IrCu3 [Pmm2] by optB88-vdW => mean atomic volume 12.8 Å³ per atom
scheelite hafnium germanate by SevenNet-l3i5 (machine-learned potential) => mean atomic volume 10.6 Å³ per atom [expt.: volume 10.34 Å³/atom (diffraction)]
MgCd2HgO4 [R3m, No. 160] by PET-OMat-S (machine-learned potential) => mean atomic volume 16.1 Å³ per atom
B20 RuGe, (111)-plane biaxial strain: +0.75% by HSE06 => mean atomic volume 14.2 Å³ per atom
MoW2Ru9 [P-3m1, No. 164] by r2SCAN => mean atomic volume 14.1 Å³ per atom
NbWRuC3 [Amm2, No. 38] by PBEsol => mean atomic volume 10.3 Å³ per atom
BaAu2BAs [I4mm, No. 107] by optB86b-vdW => mean atomic volume 23.3 Å³ per atom
sodium antimonite [C2/c, No. 15] by PBEsol (remark: doubtful: it relaxed to a cell whose proportions differ from the given one's by over 8%) => mean atomic volume 15.1 Å³ per atom
LiAgPb2I6 [R3, No. 146], 8 GPa by PBEsol => mean atomic volume 29.0 Å³ per atom
BaSr3Si8 [R32] by PBEsol => mean atomic volume 23.3 Å³ per atom
B2 AlPt by PBEsol => mean atomic volume 14.3 Å³ per atom
NiSn [P63/mmc, No. 194], +1.5% uniaxial deformation along [0001] by r2SCAN => mean atomic volume 17.1 Å³ per atom [expt.: unstrained NiSn (P63/mmc): volume 18.18 Å³/atom (diffraction)]